Cd1 In4 O8 Zn1 [F-43m]; B3LYP; calculated widest gap in the density of states around EF 3.019 eV; calculated ε(lowest unoccupied) − ε(highest occupied) 3.019 eV
Ca3 Ge1 S1 [Pnma]; HSE06; calculated widest gap in the density of states around EF 1.134 eV; calculated ε(lowest unoccupied) − ε(highest occupied) 1.134 eV
Hf3 O8 Ti1 [I-42m], neutral point defect V_Hf (8-fold site), 24-atom cell; r2SCAN; calculated widest gap in the density of states around EF 3.141 eV; calculated ε(lowest unoccupied) − ε(highest occupied) 0.000 eV
Li1 O3 Ta1 [Cmcm], point defect F_O (next to 2 Li and 1 Ta), 16.7% F; HSE06; calculated widest gap in the density of states around EF 4.480 eV; calculated ε(lowest unoccupied) − ε(highest occupied) 0.000 eV [measured: undoped Li1 O3 Ta1 (R3c): band gap 4.5 eV (UV absorption edge)]